DFT results

NaSiH₃ (R3m, #160); GGA-PBE; ρ: 1.21 g/cm³; energy above the lowest-energy combination of other phases: 65 meV/atom; cohesion energy: 2.50 eV/atom
Hg₂OCl (C2/c, #15); r2SCAN+rVV10; net magnetization: 0.0 μB per atom
Cs2KMoF6 (Fm-3m); r²SCAN; ρ: 4.39 g/cm³; energy above the lowest-energy combination of other phases: -61 meV/atom; cohesion energy: 4.26 eV/atom; vs experimental value: density 4.32 g/cm³ (elpasolite, powder)
NaMgFe₂O₄ (R-3m, #166); r²SCAN; maximum atomic magnetic moment μ_max: 3.56 Bohr magnetons; J_s: 0.00 T; abs(P(E_F)): 0.0 %
CoMoBr6 (P1); r2SCAN+U+rVV10; atomic volume: 28 A^3/atom
TmAu2 (I4/mmm); GGA-PBE (remark: 4f moments left out); net magnetization: 0.0 μB per atom
BiCuP2Se6 (P-31c); r2SCAN+D4; formation energy from the elements: -0.2 eV/atom
MnTaO₃F (Cc, #9); r2SCAN+U; maximum atomic magnetic moment μ_max: 4.10 Bohr magnetons; J_s: 0.00 T; FM stabilisation energy against the most favourable competing order: -23.6 meV per magnetic atom
ZnBe₄O₅ (I-4, #82); r²SCAN; atomic volume: 8 A^3/atom
S₂Br₂ (Aea2, #41); r2SCAN+D4; ρ: 2.97 g/cm³; energy above the lowest-energy combination of other phases: 16 meV/atom
B₇O₉F₃ (C2, #5); GGA-PBE; calculated E_g^dir: 6.48 eV
Cr2Co3Ge2 (R3m); r²SCAN; atomic volume: 13 A^3/atom
KFeMo₂O₈ (P-3m1, #164); r2SCAN+U; calculated band gap: 2.9 eV
CuMnSeI (P4/nmm, #129); GGA-PBE; formation energy from the elements: -0.3 eV/atom
L10 MnIr (P4/mmm); r²SCAN; maximum atomic magnetic moment μ_max: 3.42 Bohr magnetons; J_s: 0.00 T; abs(P(E_F)): 0.0 %; FM stabilisation energy against the most favourable competing order: -184.6 meV per magnetic atom
LiCoF₄ (P2₁/c, #14); GGA-PBE; maximum atomic magnetic moment μ_max: 2.86 Bohr magnetons; J_s: 0.00 T; FM stabilisation energy against the most favourable competing order: -127 meV per magnetic atom; vs experimental value: ordered moment 3.62 μB (for Co, 2 K, neutron powder diffraction)
Cu₆NiS₇ (P3m1, #156); r²SCAN; maximum atomic magnetic moment μ_max: 1.05 Bohr magnetons; J_s: 0.00 T; abs(P(E_F)): 0.0 %; FM stabilisation energy against the most favourable competing order: -11 meV per magnetic atom
SiAsH6I (Cm); r2SCAN+D4; net magnetization: 0.0 μB per atom
SrZn2 (P6/mmm); r²SCAN; net magnetization: 0.0 μB per atom
CsSbSe₂ (P2₁/c, #14); r2SCAN+rVV10; ΔE for Se(s) release: 0.68 eV/atom; relative mass loss Δm/m_0 for the first Se removal step: 19.1 %
Rb₂HgCl₂F₂ (I4/mmm, #139); r²SCAN; net magnetization: 0.0 μB per atom
Ba₂Si (Pnma, #62); r²SCAN; atomic volume: 39 A^3/atom
TaSi₂N₄ (P-6m2, #187); GGA-PBE; calculated band gap: 0.0 eV
Ba₂(BO₃)(NO₃) (Pmmn, #59), compare: mixture; GGA-PBE; volume per atom (PBE): 14.15 A^3/atom; GGA-PBE formation energy E_form: -1.968 eV/atom